Calculated properties

DFT (PBEsol) gives orthorhombic HfGeSi₂O₈ [No. 44] a lattice parameter along the a axis of 6.167 angstrom, a b lattice parameter of 6.395 angstrom, a length of lattice vector c of 5.806 angstrom, a density of 6.313 g/cm³, a mean nearest-neighbour (NN) spacing of 1.814 angstrom and a shortest center-to-vertex distance in the Hf coordination polyhedron of 2.023 angstrom.
DFT (PBE) predicts that monoclinic WGeSiO₆ [No. 3] (under biaxial strain of -2% in the (001) plane) has an atomic volume of 16.0 Å^3/atom.
DFT (PBEsol) predicts that NiAg [R-3m] has an atomic volume of 13.5 Å^3/atom.
SevenNet-0 (machine-learned potential) gives Cu2ZnSnS4 [I-4] (-0.75% uniaxial strain along [001]) a total energy per atom referenced to zero strain of 0.144 meV per atom and a stress along the uniaxial loading direction (positive for tension) of -0.298 GPa.
HSE06@PBE gives rhombohedral AlGaO₃ [No. 146] (under biaxial strain of +1.5% in the (0001) plane) a calculated bandgap energy of 4.98 eV. Experiment gives AlGaO3 (alloy, R-3c) a band gap of 6.45 eV (film, XPS energy-loss onset).
DFT (PBEsol) gives ScTaInC [P63mc] (+1.6% biaxial strain in the (0001) plane) an electronic DOS in a window of about ±0.2 eV centered on the Fermi energy of 0.274 states/eV per atom, a total energy per atom referenced to zero strain of 7.838 meV per atom and a ⟨σ_∥⟩ (tension positive) of 4.972 GPa.
DFT (LDA) predicts that tetragonal MoWGeSi₃ [No. 99] (under biaxial strain of +3.6% in the (001) plane) has an electronic DOS in a window of about ±0.4 eV centered on the Fermi energy of 0.134 states/eV per atom, a total energy per atom referenced to zero strain of 50.70 meV per atom and a ⟨σ_∥⟩ (tension positive) of 15.64 GPa.
rev-vdW-DF2 gives monoclinic Pb₂Ge₂SSe₇ [No. 8] an electronic DOS in a window of about ±0.4 eV centered on the Fermi energy of 0.340 states/eV per atom.
DFT (r2SCAN) predicts that tetragonal Zr₂TaGeO₈ [No. 115] (remark: doubtful) has an electronic DOS in a window of about ±0.4 eV centered on the Fermi energy of 0.197 states/eV per atom.
PW91 gives IrTi [Pm-3m] (remark: doubtful: the cell is unstable against strain in DFT) a C11 of 64.86 GPa, a C12 of 312.9 GPa and a C44 of 82.40 GPa.
SevenNet-l3i5 (machine-learned potential) gives rhombohedral InFeO₃ [No. 155] (external pressure of 4 GPa) an atomic volume of 11.6 Å^3/atom. When InFeO3 (P63/mmc) at ambient pressure is measured, the volume is 11.67 Å³/atom (296 K, diffraction).
DFT (PBEsol) predicts that CsGeI3 [R3m] has an atomic volume of 40.0 Å^3/atom. Measurements on it find a volume of 42.79 Å³/atom (293 K, diffraction).